Calculated properties

crystal & space group & case & theory & remark & result & experiment \\
\hline
hexagonal BiNi & P63/mmc & fixed BiPd cell & DFT (PBE) & - & density of states within about 0.2 eV of the Fermi energy 0.758 states/eV per atom; average vF 5.368 10⁵ m/s; largest on-site spin moment 0.000 μB; direction-averaged Drude plasma frequency 5.431 eV; free-carrier plasma energy in the ab plane 5.606 eV; ħω_p,c 5.063 eV & - \\
trigonal La2YAl3O9 & P-3m1 & - & PBE0 & - & computed energy band gap 5.43 eV & - \\
cubic TlF & Fm-3m & - & r²SCAN+rVV10 & - & average volume per atom 20.9 Å^3/atom & TlF (Pma2): volume 21.63 Å³/atom (diffraction) \\
orthorhombic SrTiO2Se & Pmm2 & - & DFT (PBE) & - & conduction-band effective mass 0.47 m0 & - \\
trigonal Ge5Si & P3m1 & +1% equibiaxial strain in (0001) & GW (G₀W₀@PBE) & doubtful: the step to a band edge, which was taken from another method's bands, may not hold here & computed lowest direct band-gap energy E_dir 0.410 eV & - \\
α-Zr & P63/mmc & - & DFT (PBEsol) & - & density of states within about 0.2 eV of the Fermi energy 1.028 states/eV per atom & - \\
L10 PtZn & P4/mmm & -0.5% biaxial strain in the (001) plane & SevenNet-l3i5 (machine-learned potential) & - & energy relative to the unstrained structure 0.447 meV atom⁻¹; average of the two in-plane principal stresses (tension taken as positive) -0.986 GPa & - \\
orthorhombic FeCoPtNi & Pmmm & under an applied pressure of 3 GPa & DFT (PBE) & - & largest Co–ligand distance in the first coordination shell 2.603 Å; volumetric change -1.415 % & - \\
trigonal SnReS2Se2 & P3m1 & under uniaxial strain of -3% in the [11-20] direction & DFT (LDA) & doubtful: it includes the strain energy of another functional's geometry & energy relative to the unstrained structure 1.693 meV atom⁻¹ & - \\
orthorhombic Fe2OF3 & Amm2 & - & CHGNet 0.3.0 (machine-learned potential) & - & average volume per atom 12.3 Å^3/atom & - \\
hexagonal V6BiSb & P-6m2 & +1% equibiaxial strain in (11-20) & DFT (PBE) & - & average volume per atom 16.2 Å^3/atom & - \\
monoclinic ordered Sc0.25Ga0.25Al0.5N & Pm & +1.6% equibiaxial strain in (001) & DFT (PBE) & - & computed energy band gap 2.85 eV & - \\